## MgHg3Te4 [#156]
PET-OMat-S (machine-learned potential) results
remark: without LO-TO splitting
top optical phonon: 239 cm⁻¹

## Ti5Co [#123]
DFT (PBEsol) results
bulk modulus: 132 GPa

## Sn2PbSi [#12]
hybrid DFT (HSE06) results
energy of formation: 0.3 eV per atom

## AuBrCl [#11]
rVV10 results
remark: without LO-TO splitting
top optical phonon: 227 cm⁻¹

## AlPt5P [#123]
HSEsol results
remark: without LO-TO splitting
top optical phonon: 370 cm⁻¹

## ZrSe2 [P21/m], on the lattice of ZrS2
hybrid DFT (HSE06) results
theoretical smallest direct gap: 1.101 eV
measured: unstrained ZrSe2 (P-3m1): smallest direct gap 1.61 eV

## GeBiTe3 [#148]
PET-OMat-S+D3(BJ) (machine-learned potential) results
lowest optical phonon at the zone centre (negative if imaginary): 25.79 cm⁻¹

## Zr6AgIn [Pm-3]
PET-MAD-S 1.6 (machine-learned potential) results
energy of formation: -0.1 eV per atom

## CsYCdCl6 [#149]
hybrid DFT (HSE06) results
theoretical smallest direct gap: 5.579 eV

## AgGaSeTe [#9], under an applied pressure of 1.5 GPa
MACE-MPA-0 (machine-learned potential) results
remark: without LO-TO splitting
top optical phonon: 219 cm⁻¹

## MgScIrPb [F-43m]
MS0 results
volume: 18 Å³ per atom

## TiRu2 [#65]
SG4 results
volume: 14 Å³ per atom

## Li2AgPO4 [#121]
v2-sregTM results
mean electron mass: 0.47 electron masses

## Mo4Ir3Pt [#35]
DFT (PBEsol) results
lowest optical phonon at the zone centre (negative if imaginary): 109.9 cm⁻¹
electron-phonon coupling constant λ: 0.361
electrons' mean free path at 300 K: 9.140 nm

## ZrTi2B2 [#139]
DFT (PBEsol) results
energy of formation: -0.5 eV per atom

## Rb2ZnGeSe4 [#121], -2% (100) biaxial strain
r²SCAN+rVV10 results
volume: 27 Å³ per atom